When the (100) surface of Cu2GeSe3 (Cmc21) (11.7 Å film) is calculated with HSEsol, the VBM depth below vacuum is 5.4 eV. In the lab, MnTe (P63mc) shows an ionisation energy of 5 eV (film, UPS work function plus XPS valence-band maximum). When the wurtzite MnTe (11-20) surface (4.4 Å thick layer) is calculated with DFT-r2SCAN (remark: not the ground state), the VBM depth below vacuum is 5.1 eV. When the trigonal ZnBaOS (11-20) surface (No. 156) (8.0 Å thick layer) is calculated with DFT-r2SCAN, the VBM depth below vacuum is 4.5 eV. We ran DFT-PBEsol on the (110) surface of wurtzite-derived Mg2SbN3 (Cmc21) (5.1 Å film) and found that its VBM depth below vacuum is 5.3 eV.